{"compound": "Sn₂AlCa₈", "space_group": "No. 71", "method": "r2SCAN", "volume [Å³ per atom]": 32}
{"compound": "SnV₂C MAX phase", "method": "r2SCAN", "volume [Å³ per atom]": 14}
{"compound": "Nb₄TiTe₈", "space_group": "No. 194", "method": "r2SCAN+rVV10", "volume [Å³ per atom]": 26}
{"compound": "CaAgGa6", "space_group": "P4/mmm", "method": "r2SCAN", "volume [Å³ per atom]": 20}
{"compound": "Hg₂As₃Br", "space_group": "No. 15", "method": "r2SCAN+rVV10", "volume [Å³ per atom]": 25}
{"compound": "Ni₆SbSe₂", "space_group": "No. 107", "method": "r2SCAN", "volume [Å³ per atom]": 14}
{"compound": "Ga₄Ag₂Ca", "space_group": "No. 12", "method": "r2SCAN", "volume [Å³ per atom]": 19}
{"compound": "Ti₂I₃Cl₃", "space_group": "No. 38", "method": "r2SCAN+U+rVV10", "volume [Å³ per atom]": 32}
{"compound": "Y3IrGa3", "space_group": "C2/m", "method": "r2SCAN", "volume [Å³ per atom]": 22}
{"compound": "InNiLa", "space_group": "No. 62", "method": "r2SCAN", "volume [Å³ per atom]": 22}
{"compound": "FeRh (iron rhodium)", "space_group": "No. 166", "method": "r2SCAN", "volume [Å³ per atom]": 13, "experiment": "FeRh (Pm-3m): volume 13.41 Å³/atom (diffraction)"}
{"compound": "RuOI2", "space_group": "Immm", "method": "r2SCAN+rVV10", "volume [Å³ per atom]": 24}
{"compound": "C16H13IOSe", "space_group": "P-1", "method": "r2SCAN+rVV10", "volume [Å³ per atom]": 11}
{"compound": "C₁₂H₁₂CuN₁₀O₆", "space_group": "No. 2", "method": "r2SCAN+rVV10", "volume [Å³ per atom]": 10, "experiment": "volume 10.34 Å³/atom (173 K, diffraction)"}
{"compound": "NH4TiOF3", "space_group": "Pma2", "method": "r2SCAN+rVV10", "volume [Å³ per atom]": 9}
{"compound": "YScPt4Si2", "space_group": "Amm2", "method": "r2SCAN", "volume [Å³ per atom]": 17}
{"compound": "ZnRuNiSc", "space_group": "No. 216", "method": "r2SCAN", "volume [Å³ per atom]": 14}
{"compound": "C₁₀H₂Ag₄O₈", "space_group": "No. 14", "method": "r2SCAN+rVV10", "volume [Å³ per atom]": 11, "experiment": "volume 11.96 Å³/atom (296 K, diffraction)"}
{"compound": "InTlFr₂Br₆", "space_group": "No. 225", "method": "r2SCAN+rVV10", "volume [Å³ per atom]": 38}
{"compound": "GaCoMg₂Ba", "space_group": "No. 123", "method": "r2SCAN", "volume [Å³ per atom]": 24}
{"compound": "Ga₂In₂Ag₃", "space_group": "No. 12", "method": "r2SCAN", "volume [Å³ per atom]": 20}
{"compound": "GaCuTi", "space_group": "No. 187", "method": "r2SCAN", "volume [Å³ per atom]": 14}
{"compound": "La3Pt2", "space_group": "R-3", "method": "r2SCAN", "volume [Å³ per atom]": 28}
{"compound": "BaCu2(AsO4)2", "space_group": "P21/c", "method": "r2SCAN", "volume [Å³ per atom]": 14, "experiment": "volume 13.88 Å³/atom (diffraction)"}
{"compound": "SnCoTm", "space_group": "No. 62", "method": "r2SCAN", "volume [Å³ per atom]": 20}
{"compound": "RbAg₃CdC₆N₆", "space_group": "No. 149", "method": "r2SCAN", "volume [Å³ per atom]": 21}
{"compound": "SnSc₇", "space_group": "No. 225", "method": "r2SCAN", "volume [Å³ per atom]": 24}
{"compound": "LuMo6Se8", "space_group": "R-3", "method": "r2SCAN", "volume [Å³ per atom]": 20}
{"compound": "Ca₂Ba₁₃", "space_group": "No. 2", "method": "r2SCAN", "volume [Å³ per atom]": 63}
{"compound": "WTl₄F₇", "space_group": "No. 12", "method": "r2SCAN+U", "volume [Å³ per atom]": 21}
{"compound": "TaCa₂Tl₃S₆", "space_group": "No. 12", "method": "r2SCAN+rVV10", "volume [Å³ per atom]": 24}
{"compound": "Ga₂BaBr₈", "space_group": "No. 13", "method": "r2SCAN+rVV10", "volume [Å³ per atom]": 35}